rVV10 run on WPtSe4 (P2/m), at 0.5 GPa finished: unit-cell parameter a = 5.598 angstrom, unit-cell parameter b = 3.606 angstrom, c = 6.640 angstrom, D_calc = 8.612 g/cm3, ⟨dNN⟩ = 2.570 angstrom, shortest Se–neighbor distance in the first coordination shell = 2.557 angstrom
PBEsol run on Cs1 I3 Pb1 (Pm-3m), with the lattice vectors of CsPbBr3 finished: directionally averaged hole effective mass (harmonic mean) = 0.033 m0, Hill shear modulus = 12.28 GPa, Young's modulus (Voigt–Reuss–Hill average) = 33.31 GPa, elastic modulus C11 = 92.63 GPa, elastic modulus C12 = 11.48 GPa
PBE run on C1 Hf1 N2 Zr2 (P3m1), at 6 GPa finished: relative change in volume ΔV/V0 = -2.305 %
MACE-MPA-0 (machine-learned potential) run on Ge1 Ir1 Nb1 (Pnma), (001)-plane biaxial strain: +0.75% finished: volume per atom = 16 A^3/atom [experimental value: unstrained Ge1 Ir1 Nb1 (Pnma): volume 15.52 Å³/atom (diffraction)]
PET-OMat-S (machine-learned potential) run on N5 Ta1 V4 (P-6m2) (remark: without LO-TO splitting) finished: highest optical phonon frequency at Γ = 660 1/cm
LAK run on Ca1 O2 Zn1 (P3m1) finished: volume per atom = 15 A^3/atom
LDA run on Mg3 Ni1 O4 (Pm-3m) (remark: not the ground state) finished: volume per atom = 9 A^3/atom
HSE06@PBE run on B12GeC2 (Cm), -1.2% uniaxial strain along [001] finished: computed band gap Eg = 3.5 eV
RPBE run on rock-salt NaBr (Fm-3m), at 6 GPa finished: effective mass of electrons = 0.32 m0
PET-OMAD-S (machine-learned potential) run on Ag1 Cu1 N1 (Cmce) (remark: doubtful: it relaxed to a cell whose proportions differ from the given one's by over 8%) finished: ΘD (elastic) = 245.9 K
PBE+D3(BJ) run on Al1 Cl4 Cu1 (P2/m), uniaxially strained by -1.2% along [100] finished: maximum first-shell bond length around copper = 2.617 angstrom, average Poisson strain = 0.064 %
PBE run on Nb2 S5 (Pbam) (remark: without LO-TO splitting) finished: highest optical phonon frequency at Γ = 479 1/cm
PBE run on Hf2InC MAX phase, uniaxially strained by -1.2% along [1-100] finished: density of states within about 0.2 eV of the Fermi energy = 0.248 states/eV per atom, E_strained − E_unstrained = 2.052 meV per atom, σ_uniaxial (tensile > 0) = -3.106 GPa
revPBE run on Al3 Co3 Ta1 Ti1 (Pmm2) (remark: doubtful: it includes the strain energy of another functional's geometry) finished: ΔEf = -0.2 eV/atom
LDA run on Al1 Ga1 N2 (P3m1) finished: computed min. direct gap = 2.672 eV
MACE-MPA-0+D3(BJ) (machine-learned potential) run on Mg1 O4 Zn3 (Pmm2), (001)-plane biaxial strain: +1.5% finished: volume per atom = 12 A^3/atom
PBEsol run on Co3 Fe2 Pt3 (P4mm), uniaxially strained by +0.5% along [100] finished: volume per atom = 13 A^3/atom
PBE+D3(BJ) run on S1 Se3 Sn2 (P-6m2), with the lattice vectors of W2SSe3 (remark: without LO-TO splitting) finished: highest optical phonon frequency at Γ = 300 1/cm
GW (G0W0@PBE) run on Al1 Ga2 P3 (P3m1), with the lattice vectors of Ga2AlAs3 finished: computed min. direct gap = 1.499 eV
PET-MAD-S 1.6 (machine-learned potential) run on Cu3 Mg1 S2 Se2 (P3m1) finished: bulk modulus = 74 GPa
PBE run on Mg6 O7 Sn1 (R-3m) (remark: doubtful: it includes the strain energy of another functional's geometry) finished: ΔEf = -2.4 eV/atom
PBE+U run on Cr1 Na1 O8 Tm4 (Cmmm) finished: unit-cell parameter a = 5.445 angstrom, unit-cell parameter b = 11.56 angstrom, c = 5.470 angstrom
PET-OMAD-S (machine-learned potential) run on GaAlSb2 (Cm), +1.6% uniaxial strain along [001] finished: volume per atom = 29 A^3/atom
SevenNet-l3i5 (machine-learned potential) run on Ge1 Ir1 Pd1 (P4/nmm) finished: volume per atom = 16 A^3/atom
revPBE run on Hf1 Nb1 O8 Ta1 Zr1 (Cmm2) (remark: doubtful) finished: density of states within about 0.4 eV of the Fermi energy = 0.499 states/eV per atom
LDA run on Pt2 Se6 Ti1 (P-3m1) finished: density of states within about 0.2 eV of the Fermi energy = 0.286 states/eV per atom
rSCAN run on WSnSe4, sheet finished: density of states within about 0.2 eV of the Fermi energy = 0.370 states/eV per atom
PBE+D4 run on rock-salt LaP (Fm-3m) finished: bulk modulus = 78 GPa [experimental value: bulk modulus 67 GPa]
PBEsol run on Ca3 In1 (Fm-3m), (111)-plane biaxial strain: -0.75% finished: unit-cell parameter a = 7.896 angstrom, D_calc = 3.172 g/cm3, ⟨dNN⟩ = 3.410 angstrom, shortest In–neighbor distance in the first coordination shell = 3.408 angstrom, maximum first-shell bond length around indium = 3.451 angstrom, strain perpendicular to the (111) plane = 0.236 % [experimental value: unstrained Ca3 In1 (Fe3Al type (D0_3), Fm-3m): a = 7.86 Å]
PBEsol run on hexagonal La2O3 (P-3m1), (0001)-plane biaxial strain: -1.5% finished: strain perpendicular to the (0001) plane = 1.929 %
LDA (VWN) run on β-SnSe finished: computed band gap Eg = 0.2 eV [experimental value: SnSe (phase not stated): band gap 0.9 eV (indirect, bulk)]
PBEsol run on Ni2Pt2GeSi3 (Pm), at 10 GPa finished: unit-cell parameter a = 5.765 angstrom, unit-cell parameter b = 3.451 angstrom, c = 10.53 angstrom, D_calc = 10.54 g/cm3, ⟨dNN⟩ = 2.323 angstrom, shortest Ni–neighbor distance in the first coordination shell = 2.237 angstrom